Simulation summary

* Ga2NAs (R3m), (11-20) surface, 7.1 Å film: PBE valence band maximum below the vacuum level 4.91 eV
* zinc(II) selenide (ZnSe), (110)-oriented surface, film 10.1 angstroms in thickness: PBEsol+D3(BJ) valence band maximum below the vacuum level 5.73 eV; vs measured: ionisation energy 6.82 eV ((110) face, photothreshold)
* rhombohedral GaAlSb2 (R3m), (11-20)-oriented surface, film 8.8 angstroms in thickness: PBEsol valence band maximum below the vacuum level 4.76 eV
* orthorhombic hafnium dioxide (HfO2) (P21212), (010)-oriented surface, film 5.1 angstroms in thickness: optB88-vdW valence band maximum below the vacuum level 5.03 eV
* rhombohedral SnGeSe2 (R3m), (11-20)-oriented surface, film 6.2 angstroms in thickness: optB88-vdW valence band maximum below the vacuum level 4.94 eV
* CdHgZn3S5 (R3m), (11-20) surface, 3.9 Å film: PBEsol valence band maximum below the vacuum level 6.00 eV
* PbSnTe2 (R-3m), (11-20) surface, 9.0 Å film: PBE valence band maximum below the vacuum level 4.71 eV
* 2H-copper(I) gallium oxide, (10-10)-oriented surface, film 12.7 angstroms in thickness: PBEsol valence band maximum below the vacuum level 4.98 eV
* indium(III) nitride (InN), (10-10)-oriented surface, film 6.2 angstroms in thickness: r²SCAN valence band maximum below the vacuum level 5.27 eV
* cristobalite-type germanium oxide (P41212), (001)-oriented surface, film 5.5 angstroms in thickness: revPBE valence band maximum below the vacuum level 7.74 eV
* orthorhombic MgSn3O4 (Pmm2), two-dimensional structure, layer number N = 1: LDA (remark: doubtful) valence band maximum below the vacuum level 5.57 eV
* monoclinic Sb4SSe2Te3 (Cm), two-dimensional structure, 2L: r2SCAN+D3(BJ) (remark: doubtful) valence band maximum below the vacuum level 5.20 eV
* trigonal HfSSe (P3m1), two-dimensional structure, layer number N = 1: PBE+D3(BJ) valence band maximum below the vacuum level 5.70 eV
* monoclinic Ge2SSe (P21/m), two-dimensional structure, layer number N = 1: LDA valence band maximum below the vacuum level 4.46 eV; vs measured: Ge2SSe (alloy, Pnma): ionisation energy 5.6 eV (XPS)
* orthorhombic Ga3AsP2 (Cmc21), (100)-oriented surface, film 5.8 angstroms in thickness: vdW-DF-cx valence band maximum below the vacuum level 5.41 eV
* trigonal MoSTe (P-3m1), two-dimensional structure, layer number N = 1: PBE+D3(BJ) (remark: doubtful) valence band maximum below the vacuum level 4.46 eV
* orthorhombic K3Cl2Br (Immm), (001)-oriented surface, film 13.8 angstroms in thickness: PBE+D3 valence band maximum below the vacuum level 5.64 eV
* orthorhombic diarsenic trioxide (As2O3) (Fdd2), two-dimensional structure, 2L: HSE06@PBE valence band maximum below the vacuum level 6.72 eV
* W2MoS4Se2 (Cm), sheet, 1 layer: PBE+D3(BJ) valence band maximum below the vacuum level 5.52 eV
* zinc-blende ZnS (F-43m), (110) surface, 15.4 Å film: LDA valence band maximum below the vacuum level 6.23 eV; vs measured: ionisation energy 7.5 eV ((110) face, photoemission)
* tetragonal AlB2N3 (I-4m2), (100)-oriented surface, film 4.1 angstroms in thickness: PBEsol+D3 valence band maximum below the vacuum level 5.34 eV
* trigonal AlBNP (P3m1), (11-20)-oriented surface, film 11.1 angstroms in thickness: r²SCAN valence band maximum below the vacuum level 5.09 eV
* orthorhombic GeSiO4 (P21212), (010)-oriented surface, film 9.4 angstroms in thickness: PBE valence band maximum below the vacuum level 7.37 eV
* Al4GeO8 (C2/m), (001) surface, 22.7 Å film: PBE valence band maximum below the vacuum level 6.62 eV